Simulation summary

trigonal W₂Ta(101̄0) in P3̄m1, no. 164, t_film = 3.9 Å | WC | near-Fermi-level density of states (DOS, window half-width ≈ 0.2 eV) 1.218 states/eV per atom
Mn2SeTe in P4mm, sheet, 1 layer | rev-vdW-DF2 | mean NN distance 2.422 angstrom | geometric thickness (center to center of the outermost atoms) 3.341 angstrom | lattice parameter a 3.616 angstrom
trigonal ordered W₀.₅Mo₀.₅STe in P3m1, no. 156, neutral tellurium monovacancy (V_Te) (next to 3 Mo), supercell size: 24 atoms | rev-vdW-DF2 | average outward displacement of the defect's nearest neighbors -0.052 angstrom | largest atomic shift in the host crystal 0.074 angstrom
rhombohedral ordered Mg₀.₅Cd₀.₅SnO₃ in R3, no. 146 | DFT (PBEsol) | electron band mass 0.22 m_e
orthorhombic Fe₂CoNi(110) in Pmmm, no. 47, t_film = 8.2 Å | DFT (PBE) | γ_surf 2.1 J m-2
chalcopyrite BeSnAs₂(110), t_film = 15.8 Å | DFT (PBEsol) | γ_surf 0.9 J m-2
Fe, (001) film, about 13 Å thick, with Mo for the outermost Fe | WC | work function 4.4 eV
hexagonal Li₂Fe₃VO₈ in P6₃mc, no. 186, neutral iron monovacancy (v_Fe), supercell size: 28 atoms | DFT (PBEsol) | average outward displacement of the defect's nearest neighbors 0.144 angstrom | largest atomic shift in the host crystal 0.301 angstrom
tetragonal LaCu₂Si₂ in I4/mmm, no. 139, cobalt dopant on a copper site (Co_Cu), 1 of 10 replaced | r2SCAN meta-GGA | near-Fermi-level density of states (DOS, window half-width ≈ 0.4 eV) 0.343 states/eV per atom
rhombohedral PdAu in R3̄m, no. 166, neutral palladium on the gold site (Pd_Au), -0.5% biaxial strain in the (0001) plane (cubic {111}), 32-atom supercell, Pd-rich conditions | DFT (PBEsol) | formation energy E_f 0.0 eV
monoclinic AlTaO₄(100) in C2/m, no. 12, t_film = 5.8 Å | DFT (PBEsol) | mean NN distance 1.841 angstrom | height difference between the highest and lowest nuclei in the film 4.078 angstrom | minimum interatomic distance 1.790 angstrom
tetragonal Gd₂O₂Se in I4/mmm, no. 139 | DFT (PBEsol) | atomic volume 18 Å³/atom; vs observed: Gd2O2Se (P-3m1): volume 17.81 Å³/atom (diffraction)
ullmannite (NiSbS) | DFT (PBEsol) | near-Fermi-level density of states (DOS, window half-width ≈ 0.4 eV) 0.433 states/eV per atom
SnSi7 in Cmm2, neutral Cu interstitial, 24-atom cell, Sn-rich | DFT-LDA (remark: doubtful: it includes the strain energy of another functional's geometry) | formation energy E_f 1.3 eV
monoclinic SnSSe in Pm, no. 6, 2D slab, N = 2 layers | PBE+D3 | directionally averaged hole effective mass (harmonic mean) 0.343 m_e
trigonal TaWC in P3m1, no. 156, silicon dopant on a carbon site (Si_C), 1 of 9 replaced | SCAN | near-Fermi-level density of states (DOS, window half-width ≈ 0.4 eV) 0.341 states/eV per atom